Computed values

| Crystal | Space group | Case | Functional | Remark | Result | experiment |
|---|---|---|---|---|---|---|
| elemental phosphorus | R$\bar{3}$m | - | r2SCAN+D3(BJ) | - | volume 25.6 Å³ per atom | P (Cmce): volume 19.03 Å³/atom (293 K, diffraction) |
| PtAgSn6 | R-3 | - | PBEsol | - | E$_{f}$ -0.12 eV/atom | - |
| Pt$_{2}$Ga$_{2}$Sn | P$\bar{3}$m1 | - | HSE12 | - | DOS within ~0.2 eV of E$_{F}$ 0.162 states/eV per atom | - |
| Ge$_{2}$Si$_{5}$C | P3m1 | under 12 GPa pressure | r2SCAN | - | dilatation ΔV/V -9.606 % | - |
| Fe$_{5}$Pd$_{6}$Ge | Immm | - | SOGGA11 | - | DOS within ~0.4 eV of E$_{F}$ 0.865 states/eV per atom; spin polarisation in the vicinity of the Fermi level -61.40 %; maximum local spin moment 2.942 Bohr magnetons | - |
| WTaMoRu$_{5}$ | Cm | - | HSE06 | - | calculated E$_{g}$ 0.00 eV | - |
| C$_{10}$H$_{5}$F$_{5}$Fe | P2$_{1}$/m | under 2 GPa pressure | HSE06+D3 | - | volume 9.7 Å³ per atom | C10H5F5Fe (P21/m) at ambient pressure: volume 10.81 Å³/atom (100 K, diffraction) |
| 2H-YCuO$_{2}$ | - | +2.4% (10$\bar{1}$0) biaxial strain | r2SCAN | - | E$_{strain}$ 13.45 meV atom⁻¹; average in-plane stress (σ$_{xx}$ + σ$_{yy}$)/2 (tensile > 0) 5.892 GPa | - |
| Ag2GeTe3 | Cmc21 | -4.5% biaxial strain in the (100) plane | r2SCAN | - | calculated E$_{g}$ 0.30 eV | unstrained Ag2GeTe3 (phase not stated): band gap 0.25 eV (thermal gap, transport) |
| RhPd$_{3}$ | Pmmn | - | MS-PBEl | - | calculated E$_{g}$ 0.00 eV | - |
| LaIn2BiSe4 | P2/m | -2.4% biaxial strain in the (010) plane | r2SCAN | - | reflectance R at λ = 589 nm 44.92 %; refractive index at 589 nm 4.116; imaginary refractive index (589 nm) 1.929; refractive index at 193 nm 0.994; imaginary refractive index (193 nm) 1.925 | - |
| Cu$_{2}$HgSiSeTe$_{3}$ | Cm | Cm ordering, 67% unlike pairs | PBEsol | - | volume 26.0 Å³ per atom | - |
| Nb4W2CoAg | R-3m | on the lattice of Nb4W2CoCu | r2SCAN | - | magnetic moment 0.17 Bohr magnetons per atom | - |
| Ba$_{3}$GeS$_{4}$ | P4/mmm | - | HSE06 | - | calculated minimum direct energy gap 1.929 eV; median optical transition energy 5.133 eV | - |
| Fe2Co5Ni5 | C2/m | +1% biaxial strain in the (010) plane, other dimensions held | EAM (force field) | - | E$_{strain}$ 2.447 meV atom⁻¹; average in-plane stress (σ$_{xx}$ + σ$_{yy}$)/2 (tensile > 0) 3.340 GPa | - |
| CaYSe2 | P63/mmc | - | WC | doubtful: it includes the strain energy of another functional's geometry | energy per atom referenced to the R$\bar{3}$m structure 48.04 meV atom⁻¹ | - |
| RbCaRhF$_{6}$ | F$\bar{4}$3m | - | MN15-L | - | calculated E$_{g}$ 3.02 eV | - |
| CdAuGa | Pnma | - | PBEsol | - | E$_{f}$ -0.21 eV/atom | - |
| CdB$_{2}$C$_{8}$N$_{8}$ | P$\bar{3}$m1 | - | MVS | - | CBM effective mass 1.42 m₀ | - |
| C$_{4}$H$_{2}$N$_{4}$S$_{4}$ | C2/c | - | rVV10 | doubtful | reciprocal of the direction-averaged inverse hole effective mass 4.190 m₀ | - |
| RuAl$_{3}$ | P6$_{3}$/mmc | - | HSE06 | - | E$_{f}$ -0.67 eV/atom | - |
| PtSnSe$_{3}$ | C2/m | applied [100]–[010] shear of +3.6% | r2SCAN+rVV10 | - | reciprocal of the direction-averaged inverse hole effective mass 0.881 m₀; E$_{strain}$ 0.655 meV atom⁻¹; shearing stress 0.218 GPa | - |
| MgBeSnPbAs$_{4}$ | C2 | ordered C2 structure | MACE-MPA-0 (machine-learned potential) | - | E$_{f}$ -0.15 eV/atom | - |
| Cu$_{4}$Ag$_{3}$In$_{3}$Sn$_{2}$ | R3m | - | LDA | doubtful: it includes the strain energy of another functional's geometry | E$_{f}$ 0.14 eV/atom | - |
| Al$_{5}$Ga$_{2}$P$_{6}$As | R3m | - | r2SCAN | - | volume 20.7 Å³ per atom | - |
| Cd$_{3}$ZnS$_{3}$Te | P3m1 | uniaxial strain ∥ [11$\bar{2}$0]: -1% | r2SCAN | - | volume 26.1 Å³ per atom | - |
| NbMoN$_{2}$ | P$\bar{6}$m2 | - | TM | - | E$_{f}$ -0.82 eV/atom | - |
| TaW$_{4}$ZrN$_{6}$ | P$\bar{6}$m2 | fixed TaW$_{4}$MoN$_{6}$ cell | HSE06 | - | DOS within ~0.4 eV of E$_{F}$ 0.321 states/eV per atom | - |
| Zr$_{2}$Ta$_{2}$Ge$_{3}$ | C2/m | - | r2SCAN-L | doubtful: it includes the strain energy of another functional's geometry | E$_{f}$ -0.36 eV/atom | - |
| inverse perovskite Ca$_{3}$SnO | - | - | optB88-vdW | - | polycrystalline longitudinal sound velocity 5.731 km s⁻¹; shear sound speed (polycrystalline) 3.606 km s⁻¹; Debye temperature from elastic wave velocities 419.7 K | - |
| Ta$_{5}$Pt | C2/m | - | rVV10 | - | calculated E$_{g}$ 0.00 eV | - |
| HfSnS$_{4}$ | P$\bar{3}$m1 | - | rev-vdW-DF2 | - | CBM effective mass 0.52 m₀ | - |